Computed values

1. Th₃Si₂ (space group P4/mbm), biaxially strained by -2% in the (100) plane: PBEsol volume per atom 24.1 Å3/atom [observed: unstrained Th3Si2 (P4/mbm): volume = 25.50 Å³/atom (diffraction)]
2. B27 titanium monosilicide, at p = 7.5 GPa: LDA volume per atom 13.6 Å3/atom
3. CuPt-ordered GaP₀.₅As₀.₅: PET-OMAD-S (machine-learned potential) volume per atom 21.4 Å3/atom
4. CsRbPb₂I₆ (space group P4/mmm), at p = 4.5 GPa: PET-MAD-S 1.6 (machine-learned potential) volume per atom 42.3 Å3/atom